First-principles data

| Crystal | Space group | System | Method | Volume [Å³/atom] | experimental value |
|---|---|---|---|---|---|
| strontium dialuminate | C2/c, No. 15 | ε_[010] = +1%, uniaxial | DFT-PBEsol | 13 | unstrained SrAl4O7 (C2/c): volume 13.03 Å³/atom (diffraction) |
| V$_{2}$Cr$_{3}$ | I4/mmm, No. 139 | +0.5% isotropic strain within the (110) plane | DFT-HSE06 | 12 | - |
| Sr$_{2}$Ru$_{2}$NiIrAs$_{4}$ | C222, No. 21 | -1.2% isotropic strain within the (010) plane | DFT-r2SCAN | 20 | - |
| Ta$_{10}$ZrV | C2/m, No. 12 | - | PET-OMat-S (machine-learned potential) | 18 | - |
| Pt$_{3}$Au$_{6}$ZnHg$_{2}$ | Cmm2, No. 35 | +2% isotropic strain within the (100) plane | DFT-HSE06 | 17 | - |
| ordered HgSe$_{0.125}$Te$_{0.875}$ | P$\bar{4}$m2, No. 115 | - | BLYP+D3(BJ) | 34 | - |
| strontium orthogermanate | P2$_{1}$/m, No. 11 | - | revPBE0 | 16 | - |
| LuBiV$_{2}$O$_{8}$ | I$\bar{4}$, No. 82 | - | DFT-r2SCAN | 12 | - |
| Be$_{3}$Hg$_{2}$ZnS$_{6}$ | P3m1, No. 156 | - | LC-ωPBE | 18 | - |
| Y$_{2}$PtCu | P4/mmm, No. 123 | - | DFT-HSE06 | 21 | - |
| Ba$_{2}$TlSbO$_{6}$ | I4/m, No. 87 | pressure: 12 GPa | PET-OMAD-S (machine-learned potential) | 14 | - |
| B$_{7}$P$_{2}$As$_{3}$Sb$_{2}$ | R3m, No. 160 | - | DFT-r2SCAN | 14 | - |
| MgTl2SiSe4 | I-42m | -1% biaxial strain in the (001) plane | DFT-PBEsol | 25 | - |
| ordered PbSe$_{0.5}$Te$_{0.5}$ | I$\bar{4}$2d, No. 122 | - | PET-OMat-S (machine-learned potential) | 45 | - |
| ZrTaSn$_{2}$S$_{8}$ | C2/m, No. 12 | - | PET-MAD-S 1.6 (machine-learned potential) | 24 | - |
| lithium telluride | P4/nmm, No. 129 | - | WC | 21 | Li2Te (Fm-3m): volume 22.93 Å³/atom (diffraction) |